Comparing methods with experiment: lattice constant a

DyBi2O4Cl (P4/mmm): calculated: DFT (PBE) 3.903 Å | measured: 3.855 Å (diffraction)
Er4FeGa12 (Im-3m): calculated: DFT (PBE) 8.553 Å | measured: 8.472 Å
K2NiF4-type Ca2SiO4: calculated: HSE06 hybrid DFT 3.569 Å; DFT (PBEsol) 3.569 Å; r2SCAN meta-GGA 3.566 Å; DFT (PBE) 3.611 Å | measured: 3.564 Å (powder)
LiRuIn2 (Fm-3m): calculated: r2SCAN meta-GGA 6.464 Å; DFT (PBEsol) 6.426 Å; DFT (PBE) 6.522 Å | measured: 6.439 Å (diffraction)